First-principles data

(110)-oriented tetragonal La₃Cu₂Zn surface in No. 123, 7.7 Å thick | HISS | theoretical electronic band gap: 0.0 eV
(110)-oriented tetragonal LaYAuZn surface in No. 99, 10.2 Å thick | SCAN+rVV10 | theoretical electronic band gap: 0.0 eV
triclinic Ru₂OsP₁₂ in No. 1 | B3LYP | theoretical electronic band gap: 2.5 eV
(010)-oriented orthorhombic NbV₂W₃Mo₆ surface in No. 65, 9.4 Å thick | r2SCAN+SOC | theoretical electronic band gap: 0.0 eV
TaSe2 in R-3m, sheet, 1 layer | HSEsol | theoretical electronic band gap: 0.0 eV [measured: bulk TaSe2 (P63/mmc): band gap = 0 eV (a metal, no gap)]
monoclinic SbSe₂ in No. 12, two-dimensional (2D) nanosheet, 2-layer | HSE12 | theoretical electronic band gap: 1.8 eV
(001)-oriented orthorhombic YZn₃ surface in No. 62, 14.9 Å thick | hybrid DFT (HSE06) | theoretical electronic band gap: 0.0 eV
RuCo₂PtAl₄, slab model of the (112̄0) surface, ~8 Å slab cut parallel to the {110} planes of the cubic parent structure | hybrid DFT (HSE06) | theoretical electronic band gap: 0.0 eV
trigonal Cs₂SnCl₆ (cesium hexachlorostannate) in No. 164, (101̄0) slab, 6.2 Å thick | HISS | theoretical electronic band gap: 5.0 eV [measured: bulk Cs2SnCl6 (vacancy-ordered double perovskite, Fm-3m): band gap = 3.9 eV]
(100)-oriented monoclinic Hf₅C₄N surface in No. 12, 14.1 Å thick | WC | theoretical electronic band gap: 0.0 eV
trigonal As (arsenic) in No. 164, two-dimensional (2D) nanosheet, 1L | HSE06+D3(BJ) | theoretical electronic band gap: 2.3 eV [measured: bulk As (amorphous): band gap = 1.18 eV (300 K)]
(110)-oriented monoclinic Co₃In₂O₈ surface in No. 12, 9.9 Å thick | hybrid DFT (HSE06) (remark: doubtful) | theoretical electronic band gap: 1.0 eV
(001)-oriented α-cristobalite silica surface, 12.3 Å thick | SCAN | theoretical electronic band gap: 4.3 eV [measured: bulk SiO2 (amorphous, fused silica): band gap = 9.0 eV (298 K)]
As2PTe3 in Cm | HSE06+D3(BJ) | theoretical electronic band gap: 0.0 eV
RhPd in P-3m1, (0001) surface, 8.9 Å film | hybrid DFT (HSE06) | theoretical electronic band gap: 0.0 eV
monoclinic Pb₆SSe₅ in No. 12 | r2SCANh | theoretical electronic band gap: 1.0 eV
(100)-oriented tetragonal Pt₂Sn surface in No. 139, 3.9 Å thick | HSEsol | theoretical electronic band gap: 0.0 eV
(100)-oriented tetragonal Cs₂RhF₄Cl₂ surface in No. 139, 3.5 Å thick | DFT-PBEsol (remark: doubtful: the gap is so narrow that the bands may be crossed or inverted) | theoretical electronic band gap: 0.1 eV
(111)-oriented cubic Cs₂PoI₆ surface in No. 225, 20.3 Å thick | HSEsol | theoretical electronic band gap: 2.5 eV
tetragonal MgIn₄Ga₄ in No. 139 | hybrid DFT (HSE06) | theoretical electronic band gap: 0.0 eV
VTaC₂, slab model of the (100) surface, ~13 Å thick, outermost V replaced by W | HSEsol | theoretical electronic band gap: 0.0 eV
rhombohedral Cs₂Rb₂ZnBi₂ in No. 166 | hybrid DFT (HSE06) | theoretical electronic band gap: 0.9 eV
monoclinic AgSi₂As₃ in No. 9 | hybrid DFT (HSE06) | theoretical electronic band gap: 0.5 eV
(100)-oriented orthorhombic Al₂SSe₂ surface in No. 44, 11.4 Å thick | DFT (r2SCAN) | theoretical electronic band gap: 2.9 eV